Simulation summary

| Formula | Space group | System | experiment | Method | Remark | Result |
|---|---|---|---|---|---|---|
| GeSi3 | P3m1 | +1.5% biaxial strain parallel to (0001) | Si0.75Ge0.25 (diamond-type random alloy, Fd-3m): highest zone-centre phonon = 502 cm⁻¹ (film, 300 K, Raman scattering) | Tersoff (force field) | without LO-TO splitting | ω_max(Γ) 503 cm-1 |
| D03-ordered triiron aluminide | - | at a pressure of 10 GPa | Fe3Al (Fm-3m) at ambient pressure: saturation moment per atom = 1.3 μB | LDA | - | magnetization M 1.4 μB per atom |
| B1 zinc(II) oxide | - | +0.5% biaxial strain parallel to (001) | unstrained ZnO (rock salt, Fm-3m): density = 6.91 g/cm³ | GGA-PBEsol | - | calculated density 6.894 g/cm^3; average nearest-neighbor distance 2.125 Å; distance from oxygen to the closest atom in its first coordination shell 2.125 Å; maximum first-shell bond length around oxygen 2.148 Å; strain perpendicular to the (001) plane -0.581 % |
| CuAu-I AlInAs2 | - | uniaxial [110] strain of +0.8% | - | PBEsol+D3 | - | hole effective mass (harmonic mean over directions) 0.122 m_e; strain energy per atom 0.277 meV atom⁻¹; applied uniaxial stress (σ > 0 for tension) 0.463 GPa |